Simulation summary

CuGaGe (F-43m) by HSE => cell volume per atom 16.6 Å3/atom
Cd2ZnSe3 (Imm2) by GGA-PBEsol => minimum optical phonon frequency ω_min at the Γ point (imaginary modes negative) 39.16 cm⁻¹, orientation-averaged phonon thermal conductivity at 300 K 6.022 W/m-K, orientation-averaged phonon thermal conductivity at 300 K for isotopically pure material 6.150 W/m-K; vs observed: Cd2ZnSe3 (alloy, P63mc): thermal conductivity 2.449 W/(m K) (295 K, photopyroelectric diffusivity and effusivity)
SrPbF6 (R-3m, No. 166) by LDA+U (remark: without LO-TO splitting) => ω_max(Γ) 540 cm⁻¹
WSe3 (Pbcm, No. 57) by PET-OMAD-S (machine-learned potential) => highest Γ-point phonon frequency of the simulation cell 346.9 cm⁻¹
ZrTi2C (C2/m, No. 12) by GGA-PBEsol => average DOS within approximately ±0.4 eV of the Fermi level 0.936 states/eV per atom, highest Γ-point phonon frequency of the simulation cell 644.9 cm⁻¹
KMgZnBO3Br2 (R3, No. 146) by r²SCAN => ⟨ε∞⟩ 2.420, directionally averaged long-wavelength refractive index 1.556, birefringence n∥ − n⊥ relative to the optic axis 0.017
V3Cr (P4/mmm) by GGA-PBEsol => cell volume per atom 12.4 Å3/atom
YAg2Al (P6_3/mmc, No. 194) by PET-OMat-S (machine-learned potential) => cell volume per atom 20.9 Å3/atom
BaMg2Ag4 (I4/mmm) by HSE12s (remark: doubtful) => average DOS within approximately ±0.2 eV of the Fermi level 0.293 states/eV per atom
Ba3MoO6 (C2/m), -0.75% biaxial strain in the (001) plane by HSE => theoretical min. direct gap 3.807 eV, E(ε) − E(0) 0.658 meV atom⁻¹, avg. in-plane stress (+ = tension) -0.842 GPa
LaLuY2O6 (Pm) by r²SCAN => static relative permittivity 20.2
SrLaPd6Au4 (Immm, No. 71) by MACE-MPA-0 (machine-learned potential) => cell volume per atom 20.1 Å3/atom